Computed values

Ba2SrTi3O9 in Cmmm, pressurized to 5 GPa; PET-OMat-S (machine-learned potential); volume: 12.5 Å³ per atom
ordered Hf0.5Zr0.5O2 in Pc, under uniaxial strain of +1% in the [001] direction; LDA; hole mass (harmonic mean over directions): 1.843 m_e
zincblende cadmium sulfide in F-43m; GGA-PBEsol; lattice constant a: 5.827 Å; density: 4.850 g/cm³; mean distance to the nearest neighbour: 2.523 Å [experiment: a = 5.82 Å (zincblende, synthetic), density 4.83 g/cm³ (cubic, 298 K)]
CuAu-ordered copper indium sulfide in P-4m2, pressurized to 2 GPa; GGA-PBEsol; lattice constant a: 3.875 Å; lattice constant c: 5.402 Å; density: 4.964 g/cm³; mean distance to the nearest neighbour: 2.316 Å; mean distance from the S site to its 4 nearest neighbours: 2.366 Å [experiment: CuInS2 (chalcopyrite, I-42d) at ambient pressure: density 4.75 g/cm³; CuInS2 (P-4m2) at ambient pressure: a = 3.932, c = 5.498 Å (single crystal, single-crystal X-ray diffraction)]
B2 LiHg, +1.5% [110] uniaxial strain, lateral dimensions fixed; PET-OMat-S (machine-learned potential) (remark: without LO-TO splitting); highest zone-center phonon frequency: 244 cm⁻¹
Cr2OSe in P-4m2, antiferromagnetic order between adjacent (100) planes; LDA; largest spin moment on one atom: 1.941 μB; energy relative to the ferromagnetic start: -155.4 meV per Cr atom
SrTlMnO4 in P212121; r²SCAN; largest spin moment on one atom: 1.730 μB
AgIn in P-6m2, under uniaxial strain of +2.25% in the [11-20] direction; PET-MAD-S 1.6 (machine-learned potential); lowest optical phonon at the zone centre (negative if imaginary): 69.89 cm⁻¹
CdZn6Se3Te4 in R3m; Stillinger-Weber (force field); bulk modulus: 64 GPa
CuScF4 in R-3m; GGA-PBE (remark: doubtful); hole mass (harmonic mean over directions): 5.990 m_e
ordered Sb2Se1.5Te1.5, two-dimensional structure, uniaxial strain of +1.5% parallel to the shortest primitive vector; PET-OMat-S (machine-learned potential); energy relative to the unstrained cell: 1.164 meV/atom; uniaxial stress, positive in tension: 0.759 N/m
SrTiO2Se in Pmm2; PBEsol+U; hole mass (harmonic mean over directions): 0.336 m_e
ordered Mg0.5Zn0.5O in Cm, +0.5% (010) biaxial strain; GGA-PBEsol; volume: 11.9 Å³ per atom
ordered Zr0.5Ti0.5Ge in Amm2, -1% (001) biaxial strain; PET-MAD-S 1.6 (machine-learned potential); volume: 17.3 Å³ per atom
TiSi in Cmmm, +1% biaxial strain in the (010) plane; optB86b-vdW; density of states within about 0.2 eV of the Fermi level: 0.546 states/eV per atom; mean Fermi velocity: 4.394 10⁵ m/s; energy relative to the unstrained cell: 1.303 meV/atom; mean in-plane stress, positive in tension: 1.801 GPa
strontium hafnate (SrHfO3) in R3m, pressurized to 20 GPa; GGA-PBEsol (remark: without LO-TO splitting); highest zone-center phonon frequency: 735 cm⁻¹
La2YLuO6 in Pm; GGA-PBEsol; hole mass (harmonic mean over directions): 1.808 m_e
Ba4HgSnS6 in P-3m1; GGA-PBE; formation energy: -1.44 eV per atom
W5Mo2N7 in P-6m2; GGA-PBEsol; volume: 10.1 Å³ per atom
rocksalt barium oxide; rigid-ion Morse (force field); volume: 20.8 Å³ per atom
ZrGeO4 in I-4m2; SCAN; formation energy: -2.71 eV per atom
BPO4 in P3221, at 15 GPa; GGA-PBEsol; density: 3.449 g/cm³; mean distance to the nearest neighbour: 1.460 Å; shortest distance from B to another atom: 1.442 Å [experiment: BPO4 (high-pressure trigonal, quartz form, P3121): density 3.05 g/cm³ (experimental density)]
Hg6Si2O7, two-dimensional structure, uniaxial strain of -1.2% parallel to the shortest primitive vector; GGA-PBE; energy relative to the unstrained cell: 0.313 meV/atom; uniaxial stress, positive in tension: -0.128 N/m
ScSbSe2Te in R3m, +0.8% biaxial strain in the (0001) plane; LDA; theoretical band gap: 0.00 eV